Calculated properties

MnAuNiAl (space group Pmmm) by r2SCAN meta-GGA (remark: not the ground state; doubtful: it relaxed to a cell whose proportions differ from the given one's by over 8%) -> wavenumber of the lowest-lying optical phonon at the Brillouin zone centre (negative if imaginary) 68.95 1/cm
Nb4Cu3 (space group P6/mmm) by HSE06 hybrid DFT -> wavenumber of the lowest-lying optical phonon at the Brillouin zone centre (negative if imaginary) 103.7 1/cm
Cd2Sn2HgTe5 (space group P-1), P-1 order with 44% unlike pairs by HSE06 hybrid DFT -> calculated E_gap 0.00 eV
ZrPtSb (space group Pnma) by GGA-PBEsol -> crystal density 11.63 g/cm³, mean nearest-neighbor separation 2.739 Å, lattice parameter a 6.753 Å, length of lattice vector b 4.298 Å, c-axis length 8.029 Å, mean distance between the platinum site and the 4 closest atoms 2.639 Å
V4Pd4AgAu3 (space group C2), +1% biaxial strain in the (001) plane by r2SCAN meta-GGA (remark: doubtful) -> volume 15.5 Å³/atom
CoPd2Sb8 (space group P-1) by BEEF-vdW -> DOS within ~0.4 eV of EF 0.431 states/eV per atom
nine-layer rhombohedral BaRuO3, +1.5% uniaxial strain along [1-100] by SevenNet-l3i5 (machine-learned potential) -> volume 14.4 Å³/atom [experimental value: unstrained BaRuO3 (R-3m): volume 13.78 Å³/atom (diffraction)]
CsCrSO6 (space group P312), on the lattice of CsMoSO6 by PBEsol+DMFT -> maximum PM-phase persistent d-shell moment 1.142 μ_B, largest equal-time local magnetic moment of any d shell 1.903 μ_B, QP mass enhancement 3.430
PbZrTi2O7 (space group P21/m) by r2SCAN meta-GGA -> hole effective mass (harmonic mean over directions) 1.828 m₀
ordered Hf2.5Ti1.5W3 (space group Pm) by PBEsol+DMFT -> maximum PM-phase persistent d-shell moment 0.322 μ_B, largest equal-time local magnetic moment of any d shell 1.653 μ_B, QP mass enhancement 1.079
ordered Ga0.5Al0.5P0.25Sb0.75 (space group C2) by r2SCAN meta-GGA -> average electron effective mass 0.18 m₀
Cr2Fe (space group P-3m1) by PBEsol+SOC -> net magnetization 0.68 μ_B/atom